Benchmark for AlF3 (R32)

Formation energy. Calculations give -3.711 eV/atom with DFT (r2SCAN). Experiment gives -1510.4 kJ/mol, or -3.9136 eV/atom (formation enthalpy, D0_14 type, 298 K).

Density. Calculations give 3.14 g/cm³ with DFT (r2SCAN). Experiment gives 3.197 g/cm³ (hexagonal, calculated from unit cell).

Volume. Calculations give 11.09 Å³/atom with DFT (r2SCAN). In the lab it is 10.86 Å³/atom (diffraction).